θ-Al$_{2}$Cu in I4/mcm by EAM (force field) => atomic volume 15.8 Å^3/atom; vs experiment: volume = 14.96 Å³/atom (diffraction)
TiNb$_{2}$MoN$_{4}$ in P$\bar{6}$m2 by PBEsol => electronic density of states near the Fermi level (within about 0.2 eV) 0.504 states/eV per atom
PdSe in P6$_{3}$/mmc, (10$\bar{1}$0) slab, 6.6-Å-thick slab by LDA => electronic density of states near the Fermi level (within about 0.2 eV) 0.497 states/eV per atom
ScTaO4 in Cmmm, (100) surface, 13.3 Å film by PBEsol => E$_{surf}$ 1.79 J/m²
InAl$_{2}$P$_{3}$, (010) film, t$_{film}$ ≈ 12 Å, surface ∥ parent {110}_cubic, outermost P → Sb by HSE06@PBE => calculated minimum direct band gap 1.444 eV
CdMg$_{2}$O$_{3}$ in I$\bar{4}$m2, neutral Cd self-interstitial (Cd$_{\mathrm{i}}$), supercell size: 30 atoms by PBEsol => calculated largest spacing between adjacent energy levels near the Fermi level 0.801 eV, calculated energy gap between occupied and unoccupied states 0.801 eV
Sn$_{2}$GeSe$_{6}$ in P$\bar{3}$1m by SevenNet-0+D3(BJ) (machine-learned potential) => VRH shear modulus G 10.52 GPa, VRH-averaged elastic modulus E 27.28 GPa, C$_{11}$ 85.18 GPa, C$_{12}$ 33.93 GPa, C$_{13}$ 9.32 GPa, C$_{33}$ 12.80 GPa
CsCl-type SiRu in Pm$\bar{3}$m, (110) slab, 6.2-Å-thick slab by PBE => electronic density of states near the Fermi level (within about 0.2 eV) 0.523 states/eV per atom